First-principles data

Task: estimate the BLYP result for monoclinic HfO2 (P21/c) (+2.25% shear strain between [001] and [010]).
Answer: computed bandgap 4.20 eV
Measurements on unstrained HfO2 (monoclinic, P21/c) find a band gap of 5.8 eV.

Task: estimate the MACE-MPA-0 (machine-learned potential) result for WRu3 (I4/mmm).
Answer: mean atomic volume 14.5 Å³ per atom

Q: What does HISS give for Y2Co2In (No. 71) (remark: doubtful: the cell isn't fully relaxed)?
A: The mean atomic volume is 21.6 Å³ per atom.

Task: estimate the rVV10 result for NbWSSe3 (No. 156) (2 GPa).
Answer: computed bandgap 0.00 eV

Task: estimate the r²SCAN+D3(BJ) result for Ga2SeS (No. 156) (remark: without LO-TO splitting).
Answer: highest optical phonon frequency at Γ 344 cm⁻¹
Experiment gives GaSe0.5S0.5 (alloy, layered hexagonal, P63/mmc) a highest zone-centre phonon of 340 cm⁻¹ (Raman spectroscopy).

Q: What does DFT-PBEsol give for Rb5Na3S4 (No. 6)?
A: The mean atomic volume is 29.8 Å³ per atom.

Q: What does DFT-r2SCAN give for Co2HfGa (P4/mmm)?
A: The computed bandgap is 0.00 eV.

Q: What does DFT-r2SCAN give for Mg3HgS4 (No. 215) (2 GPa) (remark: without LO-TO splitting)?
A: The highest optical phonon frequency at Γ is 368 cm⁻¹.

Q: What does GFN1-xTB (tight binding) give for In3Al2P5 (I-4m2)?
A: The elastic tensor component C44 is 35.92 GPa, the isotropic Poisson ratio (VRH) is 0.323, the H_V (empirical estimate) is 4.228 GPa, the longitudinal wave velocity of the polycrystalline aggregate is 5.334 km s⁻¹, the S-wave velocity of the polycrystalline material is 2.726 km s⁻¹ and the elastic-constant Debye temperature T_D is 313.6 K.

Q: What does PBEsol+D3(BJ) give for gray Se (-3% (10-10) biaxial strain, out-of-plane dimension fixed)?
A: The strain-induced change in total energy is 20.94 meV/atom and the average in-plane stress (tensile positive) is -5.049 GPa.

Q: What does DFT-PBEsol give for NbZrGe2As2 (No. 99)?
A: The mean atomic volume is 17.5 Å³ per atom.

Task: estimate the HSE06+D3 result for LaBrI2 (No. 63) (under biaxial strain of -3% in the (010) plane) (remark: without LO-TO splitting).
Answer: highest optical phonon frequency at Γ 175 cm⁻¹

Q: What does DFT-HSE06 give for Pt4S5Te3 (P3m1)?
A: The computed bandgap is 0.00 eV.

Task: estimate the PET-OMAD-S (machine-learned potential) result for ScPd2In2 (No. 164).
Answer: compression modulus 103 GPa

Q: What does rVV10 give for STe2 (No. 69)?
A: The Hill shear modulus is 17.33 GPa, the modulus of elasticity (Hill average) is 46.31 GPa, the maximum zone-centre vibrational frequency of the computational cell is 191.3 cm⁻¹ and the isotropic Poisson ratio (VRH) is 0.337.

Task: estimate the PET-OMAD-S (machine-learned potential) result for Cu2ZrS3 (C2/m).
Answer: mean atomic volume 18.1 Å³ per atom

Task: estimate the HISS result for Ba2N2Br (C2/c) (-2.4% uniaxial strain along [100]).
Answer: density of states within about 0.2 eV of the Fermi energy 0.151 states/eV per atom, strain-induced change in total energy 2.283 meV/atom and uniaxial stress (tension positive) -1.239 GPa

Q: What does DFT (LDA) give for MgCd4Te5 (No. 160)?
A: The conduction-band effective mass is 0.07 m₀.

Q: What does PET-OMAD-S (machine-learned potential) give for RbTlIn2Cl4 (No. 10)?
A: The compression modulus is 22 GPa.

Task: estimate the MGGAC result for Be5Se2Te3 (No. 119) (6 GPa).
Answer: computed minimum direct energy gap 2.674 eV

Task: estimate the DFT-PBEsol result for SrSn2Se3 (P-3m1).
Answer: compression modulus 52 GPa

Q: What does PET-OMAD-S (machine-learned potential) give for ZrAu4Zn3 (No. 123) (remark: without LO-TO splitting)?
A: The highest optical phonon frequency at Γ is 180 cm⁻¹.

Task: estimate the PET-OMat-S (machine-learned potential) result for BeGeSb2 (No. 122) (remark: without LO-TO splitting).
Answer: highest optical phonon frequency at Γ 489 cm⁻¹

Task: estimate the DFT-r2SCAN result for Na2Bi2O2SSe (No. 99).
Answer: softest optical mode frequency at q = 0 (negative if unstable) -40.80 cm⁻¹, mean electronic dielectric constant ε_∞ 7.222 and directionally averaged long-wavelength refractive index 2.687